DFT results

Formula & Method & Volume per atom [Å³/atom] & experiment \\
\hline
B1 aluminum nitride & LAK & 8.2 & AlN (P63mc): volume = 10.43 Å³/atom (diffraction) \\